Calculated properties

[Meep, on r²SCAN with the gap of HSE06] Bi6Ti3O14Te (Pnc2): wire-grid extinction ratio at 248 nm = 44.9 dB, wire-grid transmittance at 248 nm = 36 %
[DFT-r2SCAN] PaCoC2 (P4/nmm): formation energy = -0.30 eV per atom
[r²SCAN+rVV10] CaSc3Ge4Te4 (001) surface (P4mm): surface energy = 0.45 J/m²
[DFT-r2SCAN] ScOs2Ga (Fm-3m): volume = 15.1 Å³ per atom
[DFT-r2SCAN] WRuB4 (011) surface (Pmma): work function = 4.55 eV
[r²SCAN+rVV10] Al3SbTe3 (Pmm2), temperature: 300: lattice thermal conductivity in its best direction at 300 K by the Boltzmann equation in r2SCAN = 10.78 W/(m K), mean lattice thermal conductivity with one isotope of each element at 300 K by the Boltzmann equation in r2SCAN = 7.25 W/(m K), share of the heat-carrying phonons' scattering that is by four-phonon collisions at 300 K by the Boltzmann equation in r2SCAN = 16.0 %, free path beyond which half of the heat is carried at 300 K by the Boltzmann equation in r2SCAN = 43.0 nm, lattice thermal conductivity along a at 300 K by the Boltzmann equation in r2SCAN = 10.78 W/(m K), lattice thermal conductivity along b at 300 K by the Boltzmann equation in r2SCAN = 5.31 W/(m K)
[DFT-r2SCAN] Mg2HfIr2Ag (P4/mmm): resistivity at 300 K = 8.9 μΩ cm
[DFT-r2SCAN] Sc4Ir7Ge6 (110) surface (Im-3m): surface energy = 1.97 J/m²
[DFT-r2SCAN] Fe3Sn2S2 (0001) surface (R-3m): work function = 4.53 eV
[DFT-r2SCAN] Y2Si2O7 (P41212): density = 4.29 g/cm³, energy above competing phases = 6 meV/atom, cohesive energy = 6.91 eV/atom [experiment: Y2Si2O7 (keiviite, monoclinic, thortveitite group, C2/m): density 4.05 g/cm³]
[r²SCAN's bands fitted to HSE06's (with spin-orbit coupling)] ordered Mg0.25Hg0.75As4 (P1), temperature: 600, bands: hse06, carriers: holes, doping: 19: band gap of the bands used, in HSE06 with spin-orbit coupling = 0.97 eV
[DD-r²SCANH with spin-orbit coupling] LaNbO4 (Cmc21): calculated band gap = 5.07 eV [experiment: LaNbO4 (monoclinic fergusonite, C2/c): band gap 4.35 eV (powder, UV-vis diffuse reflectance)]
[r²SCAN+rVV10] half-Heusler ZrRuTe: net magnetic moment = 0.00 μB per atom
[DFT-r2SCAN] alpha-Gd2Si2O7 (010) surface: surface energy = 0.93 J/m²
[DFT-PBEsol] Pd4Au4Sb (I4/mmm): volume = 16.2 Å³ per atom
[r²SCAN+rVV10] Mg3PbO (211) surface (Pm-3m): surface energy = 0.82 J/m²
[DFT-r2SCAN] Mn2FeCo2 (I4/mmm): shear modulus = 106 GPa, Young's modulus = 259 GPa
[DFT-r2SCAN] Ag3Au5S4 (R-3m), (10-11) surface (remark: may be polar): surface energy = 0.52 J/m²
[ensemble Monte Carlo (on r²SCAN's valleys corrected by HSE06)] LiIn2GaAs2Se2 (P-4m2), bands: hse06, direction: fastest, kelvin: 300, field: 100, length: 50: maximum drift velocity of electrons = 1.93 10⁷ cm/s, field at which electrons reach 90% of their maximum velocity = 13 kV/cm, field at the electrons' peak velocity = 17 kV/cm, fall of the electrons' velocity between the field of its maximum and twice that field = 34 %, drift velocity of electrons at 100 kV/cm = 0.73 10⁷ cm/s, mean energy of electrons at 100 kV/cm = 0.941 eV
[anisotropic Eliashberg theory in r²SCAN] Sc3ZrN4 (Pm-3m), spin-orbit: if heavy: superconducting temperature by anisotropic Eliashberg theory in r2SCAN, with any correction for spin-orbit coupling = 0.0 K
[the Bethe-Salpeter equation (on r²SCAN's bands, from G0W0's gap)] Nd2ScInO6 (P31m), gap: G0W0 (remark: 4f levels left out): calculated photon energy of the first bright exciton (counted from G0W0's gap) = 4.35 eV
[DFT-r2SCAN] LiSc5Zr3N9 (Fmm2): resistivity at 300 K of a square wire 8 nm wide in r2SCAN, with any correction for spin-orbit coupling = 34.8 μΩ cm, Drude lifetime of the electrons at 300 K in r2SCAN, with any correction for spin-orbit coupling = 21.6 fs, phonon-limited resistivity at 77 K by Ziman's formula in r2SCAN, with any correction for spin-orbit coupling = 0.75 μΩ cm, plasma energy in r2SCAN, with any correction for spin-orbit coupling = 3.38 eV, rise of the phonon-limited resistivity with temperature at 300 K = 0.525 % per K, ratio of the highest to the lowest resistivity by direction in r2SCAN, with any correction for spin-orbit coupling = 1.35
[DFT-r2SCAN] CoSbTe (P2/m): net magnetic moment = 0.07 μB per atom
[r²SCAN+U] WMo2O6 (P42/mnm): calculated least direct gap = 1.74 eV, calculated band gap with spin-orbit coupling = 1.47 eV